First-principles data

Formula	Space group	Case	Theory	Remark	Result	measured
orthorhombic mercury cadmium selenide HgCd₂Se₃	Fdd2, No. 43	-	r²SCANh	-	volume 28.9 A^3/atom	-
monoclinic V₃Si₂O₈	P2₁/c, No. 14	temperature: 300, grain: 20	Boltzmann equation in PET-OMat, on a structure that the potential relaxed and DFT didn't	-	mode-averaged relative phonon linewidth ⟨Γ/ω⟩ (MLFF + BTE, 300 K) 1.00 %; off-diagonal fraction κOD/κL at room temperature (phonon Boltzmann transport, MLFF) 3.00 %; four-phonon scattering fraction for heat-carrying phonons at room temperature (BTE, MLIP) 3.0 %; cutoff MFP giving half of the total lattice thermal conductivity at room temperature by the BTE with a machine-learned force field 55.4 nm	-
orthorhombic indium titanate (In₂TiO₅)	Pnma, No. 62	-	HSE06, of the electrons alone, at long wavelengths	-	linear birefringence 0.118; refractive index n 2.138	-
monoclinic zirconium molybdenum oxide ZrMoO₅	C2/c, No. 15	-	r²SCANh	-	volume 16.4 A^3/atom	-
orthorhombic AlCuSeS	I2₁2₁2₁, No. 24	-	HSE06	-	net magnetic moment μ 0.00 μ_B/atom	-
monoclinic Zr₄Co₂In₅ intermetallic	P2/m, No. 10	-	PBEsol	-	incompressibility 104 GPa	-
orthorhombic yttrium beryllium oxide Y₂BeO₄	Pnma, No. 62	-	derived from AMSET without the carriers' screening of phonons (r²SCAN's bands fitted to HSE06's, with spin-orbit coupling), and from the phonons' Boltzmann equation (r²SCAN)	-	ZT_max (n-type, T = 900 K, κph scaled from 300 K) 0.089	-
Al2Ge4O10(O2)	P-1	temperature: 300, grain: 20	Boltzmann equation in PET-OMAD, on a structure that the potential relaxed and DFT didn't	-	average lattice thermal conductivity at room temperature for a grain size of 20 nm (BTE, machine-learning potential) 4.03 W/(m K)	-
orthorhombic lanthanum yttrium germanide LaY₂Ge₄	Immm, No. 71	(114) face	r2SCAN	-	WF 3.47 eV	-
orthorhombic GaHgSbTe	Pmn2₁, No. 31	temperature: 300, grain: 20	Boltzmann equation in r²SCAN+rVV10	without scattering by electrons	κl,avg (300 K, phonon BTE, r2SCAN) 1.07 W/(m K); κ_lat along the lowest-conductivity axis (T = 300 K, BTE, r²SCAN) 0.62 W/(m K); highest-to-lowest directional ratio of lattice thermal conductivity κl at room temperature obtained by solving the BTE with r2SCAN force constants 2.66; average lattice thermal conductivity at room temperature for a grain size of 20 nm (r2SCAN+rVV10) 0.546 W/(m K)	-
monoclinic molybdenum iron carbide Mo₆Fe₁₁C₅	C2/m, No. 12	-	r²SCAN+DMFT at 600 K with a fixed double counting	-	sensitivity of the electrical resistivity to a factor-of-ten decrease in the assumed scattering rate 10 %; thermoelectric power factor S²σ of the paramagnetic phase at 600 K from DMFT 0.0 μW/(cm K²); κe(600 K) from paramagnetic DMFT 15.2 W/(m K)	-
monoclinic Fe₂O₅Te	P2₁/c, No. 14	(100) face	r²SCAN+U	-	ionisation energy 6.21 eV	-
Ba3MoN4	Pbca	-	Boltzmann equation in r²SCAN	-	coherence fraction κC/(κP + κC) at room temperature from r2SCAN BTE calculations 23.65 %; average phonon linewidth-to-frequency ratio at room temperature from the Boltzmann transport equation with r2SCAN 2.84 %	-
tetragonal CaHgIn₂ intermetallic	I4/mmm, No. 139	-	isotropic Eliashberg theory in r²SCAN	-	superconducting transition temperature from isotropic Eliashberg theory 1.7 K	-
Y5GeS4	I4/m	-	PBEsol	-	resistivity of a square wire of width 8 nm at room temperature 32.3 μΩ·cm	-
orthorhombic gallium antimonate (GaSbO₄)	Cmmm, No. 65	-	r²SCAN+U	-	ρ 6.56 g/cm3; ΔE vs. competing phases -99 meV/atom	GaSbO4 (tetragonal, P42/mnm): density 6.57 g/cm³ (powder, from lattice parameters, X-ray density)
monoclinic mercury cadmium oxide HgCdO₂	C2/m, No. 12	temperature: 300, mass of: O, mass: 79.0	Boltzmann equation in r²SCAN+rVV10, with O's mass set to 79	-	Γ_4ph/Γ_total of heat-carrying phonons at room temperature (r2SCAN, BTE, mass of one element changed) 9.1 %; Λ50 at room temperature (phonon BTE, r2SCAN, mass of one element changed) 18.4 nm; κph,a (300 K, r2SCAN BTE, modified mass for one atomic species) 4.69 W/(m K); b-axis lattice thermal conductivity at room temperature (BTE, r2SCAN) with the atomic mass of one element changed 5.98 W/(m K); phonon thermal conductivity in the c direction at room temperature from the BTE with r2SCAN force constants and one element assigned a different mass 7.29 W/(m K)	-
tetragonal palladium selenide Pd₄Se	P4̄2₁c, No. 114	-	r2SCAN	-	minimum over directions of the phonon-limited resistivity ρ at room temperature (r2SCAN, with SOC correction if any) 47.83 μΩ·cm	-
orthorhombic Cu₂SiSeS₂	Imm2, No. 44	-	HSE06	-	theoretical direct gap Eg^dir 1.34 eV	-
rhombohedral lithium scandium telluride Li₃Sc₅Te₈	R3̄m, No. 166	(123̄2) face	r²SCAN+rVV10	-	E_surf 0.67 J/m^2	-
CaZn2As2	P-3m1	-	a model fitted to full electron-phonon transport (PBEsol, on bands fitted to HSE06's)	-	peak thermoelectric power factor for electron doping 26 μW/(cm K²)	-
CdZn3S4	P-43m	-	HSE06	-	theoretical direct gap Eg^dir 2.99 eV	Cd0.25Zn0.75S (alloy, P63mc): band gap 3.2 eV (film, optical absorption)
KBi5S8	Cm	-	r²SCAN+rVV10	-	ρ 5.59 g/cm3; E_coh 3.27 eV atom⁻¹	-
orthorhombic ScAsTe	Pnma, No. 62	temperature: 300	Boltzmann equation in the hybrid HSE06	-	average lattice thermal conductivity at room temperature from the Boltzmann transport equation (HSE06) 5.12 W/(m K); smallest principal value of the HSE06 BTE lattice thermal conductivity tensor at room temperature 4.07 W/(m K); κL anisotropy (max/min) at room temperature from the HSE06 phonon BTE 1.59; avg. phonon linewidth/frequency (300 K, BTE, HSE06) 0.97 %; fractional contribution of the wave-like channel to κph at room temperature (BTE, HSE06 force constants) 3.23 %	-